When YGa2AlN4 (I-4m2) is calculated with LDA (remark: doubtful: it includes the strain energy of another functional's geometry), the ΔH_f is -0.92 eV per atom.
We ran PET-MAD-S 1.6 (machine-learned potential) on Al2GaAs3 (P3m1) and found that its average volume per atom is 22.9 Å3/atom.
We ran PBEsol on alpha-silicon nitride and found that its calculated band gap is 4.52 eV. When it is measured, the optical gap is 5.6 eV (powder, diffuse reflectance edge).
When AuSbSSe (R3m) is calculated with WC (remark: doubtful: the gap is so narrow that the bands may be crossed or inverted), the calculated smallest valence-to-conduction band gap at the same k-point is 1.330 eV.
We ran HSEsol on manganese aluminum (Pm-3m) and found that its magnetic moment is 1.70 μB/atom.
When PbV3 (P6_3/mmc) is calculated with PET-OMat-S (machine-learned potential) (remark: without LO-TO splitting), the top zone-centre optical mode is 264 cm^-1.
When Cd2Zr (I4/mmm) ((001) in-plane biaxial strain of +1.5%) is calculated with LDA, the DOS near E_F (about ±0.2 eV) is 0.663 states/eV per atom and the ⟨v_F⟩ is 5.198 10⁵ m/s.
When Co3Sr2BaO6 (C2) is calculated with LDA, the average volume per atom is 14.3 Å3/atom.
When MgGeTi2O6 (R3) is calculated with PBE+U, the calculated smallest valence-to-conduction band gap at the same k-point is 2.363 eV.
When cubic barium stannate (Pm-3m) is calculated with PW91, the calculated band gap is 0.90 eV. As measured, it has a band gap of 3.0 eV (cubic perovskite, indirect, approximate).
We ran PBE on Co13Y3B2 (P6/mmm) and found that its magnetic moment is 0.79 μB/atom.
When SnGa2Co6Mn3 (P-3m1) (uniaxial strain ∥ [0001]: -3.6%, transverse dimensions constant) is calculated with PBEsol (remark: doubtful), the energy difference ΔE with respect to the unstrained lattice is 20.88 meV atom⁻¹.
When ordered CsAuI1.5Cl1.5 (Fmm2) (-3.6% [001] uniaxial strain) is calculated with PET-OMAD-S+D3(BJ) (machine-learned potential), the average volume per atom is 31.7 Å3/atom.
When WSSe (Cm) ((100) in-plane biaxial strain of +1.6%) is calculated with PBE+D3(BJ), the average volume per atom is 19.1 Å3/atom.
We ran HSE06 on 4H-cadmium bromide and found that its calculated smallest valence-to-conduction band gap at the same k-point is 4.025 eV. In the lab, CdBr2 (R-3m) shows an optical gap of 4.96 eV (lowest exciton absorption band).
We ran PBE+D3(BJ) on MoTaS4 (P-6m2) and found that its unit cell dimension a is 3.228 Å, its unit cell dimension c is 11.99 Å, its volumetric mass density is 6.218 g/cc, its nearest-neighbor distance averaged over all atoms is 2.434 Å, its minimum first-shell distance around Ta is 2.452 Å and its first-shell Ta bond distance (max.) is 2.452 Å.